1. Cd5S3Se2 (#119): DFT-r2SCAN (remark: doubtful) average electronic part of the relative permittivity 5.912, direction-averaged n(0) 2.432
2. AsSe3Tl3 (#160), at p = 0.5 GPa: DFT-HSE06 (remark: without LO-TO splitting) highest Γ-point phonon frequency 250 1/cm
3. CaKP (#129): rMGGAC calculated minimum direct band gap 1.414 eV
4. AlFe2Pt2 (#12): DFT-PBEsol mean distance between the iron site and the 12 closest atoms 2.660 Å
5. AgLaPt4 (#187): optB88-vdW DOS within ~0.2 eV of E_F 0.663 states/eV per atom
6. Lu2O3 (#60): DFT-PBEsol mean atomic volume 13.0 Å³/atom [expt.: Lu2O3 (I213): volume 13.94 Å³/atom (diffraction)]
7. W2N (P63/mmc), +4.5% biaxial strain in the (10-10) plane: DFT-HSE06 softest optical mode frequency at q = 0 (negative if unstable) 48.29 1/cm
8. kagome FeGe, (10-10) biaxial strain, ε_∥ = +3%, ε_⊥ = 0: DFT-r2SCAN softest optical mode frequency at q = 0 (negative if unstable) 110.4 1/cm
9. CsHS (I4/m): SCAN0 calculated bandgap 5.53 eV
10. GaIn3Se4 (#160): rVV10 shear modulus (VRH average) 14.51 GPa, Hill Young's modulus E_H 37.27 GPa, elastic tensor component C11 64.71 GPa, elastic tensor component C12 21.00 GPa, elastic tensor component C13 14.97 GPa, elastic tensor component C33 38.34 GPa
11. KNaLiVS4 (I-4): DFT-r2SCAN ΔH_f -1.30 eV per atom
12. AlB4N5 (I-4), +4.5% biaxial strain in the (001) plane: DFT-HSE06 calculated minimum direct band gap 6.658 eV
13. Cd2In2S8Zn3 (#22): DFT-PBEsol calculated bandgap 1.27 eV
14. Cu2Ga2La (#139): DFT-PBEsol mean atomic volume 17.9 Å³/atom
15. CaAuF5 (P-1), -0.5% biaxial strain in the (001) plane: DFT-r2SCAN (remark: doubtful: two programs disagree under PBEsol) unit-cell parameter b 5.058 Å
16. magnetite (Fe3O4) (Fd-3m), at 15 GPa: r2SCAN+rVV10 (remark: doubtful: the run may have ended in a false, metastable or unconverged electronic or spin state) magnetic moment 2.00 μB/atom [expt.: Fe3O4 (spinel, Fd-3m) at ambient pressure: saturation moment per atom 0.6 μB (from saturation magnetisation)]
17. BaMn2Sb2 (#139): DFT-r2SCAN (remark: not the ground state; doubtful: it relaxed to a cell whose proportions differ from the given one's by over 8%) magnetic moment 1.87 μB/atom
18. MgSeSnTe (#186): DFT-HSE06 calculated minimum direct band gap 1.728 eV
19. Cr2MnMo6W3 (#44): DFT-PBEsol ΔH_f 0.06 eV per atom
20. Cu4Ti3 (#139), uniaxial strain ∥ [001]: +0.5%: DFT-HSE06 DOS within ~0.2 eV of E_F 0.306 states/eV per atom, spin polarization P close to the Fermi level -3.58 %, largest local spin magnetic moment μ_spin 0.574 Bohr magnetons, ΔE vs. the undeformed cell 0.117 meV per atom, longitudinal stress in uniaxial tension (+) or compression (−) 0.688 GPa [expt.: unstrained Cu4Ti3 (I4/mmm): ordered moment 0.17 μB (single crystal, for Ti, 5 K, single-crystal neutron diffraction)]
21. Al3AuHf3Si2 (#189): optB88-vdW ΔH_f -0.50 eV per atom
22. TaVNi2Al2 (P-4m2): DFT-PBEsol (remark: without LO-TO splitting) highest Γ-point phonon frequency 368 1/cm
23. CdFr2I6Zn (#164): AM05 average electron effective mass 0.66 m0
24. W2Co (Cmmm): BLYP calculated bandgap 0.00 eV